Calculated properties

With GW (G0W0@PBE), we obtain for PtSnS4 (P2/m) (+1% biaxial strain in the (001) plane) a calculated bandgap energy of 1.58 eV. Calculations on PbGeO2 (Pnma) with LDA yield a calculated bandgap energy of 1.65 eV. With PBE0@PBE, we obtain for Sn2CO6 (C2) a calculated bandgap energy of 4.27 eV. Calculations on SnGe3TeSe3 (Pm) (+2.4% biaxial strain in the (001) plane) with GW (G0W0@PBE) yield a calculated bandgap energy of 1.05 eV. Calculations on c-Si with GW (G0W0@PBE) yield a calculated bandgap energy of 1.12 eV. In the lab, Si (Fd-3m) shows a band gap of 1.1 eV (bulk). With PBEsol, we obtain for double perovskite OsCaBa2O6 (at 12 GPa) a calculated bandgap energy of 0.00 eV. Calculations on Al2InSb3 (P3m1) with HSE06@PBE yield a calculated bandgap energy of 1.36 eV. Calculations on zincblende ZnTe (+2.4% biaxial strain in the (001) plane) with LDA yield a calculated bandgap energy of 1.07 eV. Experimentally, unstrained ZnTe (F-43m) has a band gap of 2.26 eV (bulk). With HSE06@PBE, we obtain for In3Al5Sb8 (Cm) a calculated bandgap energy of 1.41 eV. Calculations on MoWTe4 (P-6m2) (+2.4% shear strain between [1-100] and [0001]) with HSE06@PBE yield a calculated bandgap energy of 1.11 eV. Calculations on PbHgSe2 (P3m1) with GW (G0W0@PBE) yield a calculated bandgap energy of 0.68 eV. Calculations on MgZn3O4 (Pmm2) with HSE06@PBE yield a calculated bandgap energy of 3.02 eV. As measured, MgZn3O4 (alloy, P63mc) has a band gap of 3.83 eV (film, optical absorption). Calculations on Ga3InSe2S2 (P3m1) (-2.25% biaxial strain in the (0001) plane) with PBE0 yield a calculated bandgap energy of 2.81 eV. With HSE06@PBE, we obtain for ZrHfS2Se2 (Pm) a calculated bandgap energy of 1.26 eV. Calculations on BiSbO4 (P21/c) with PBE+D4 yield a calculated bandgap energy of 1.26 eV. With PW91, we obtain for NaLi2As (Fm-3m) a calculated bandgap energy of 1.11 eV.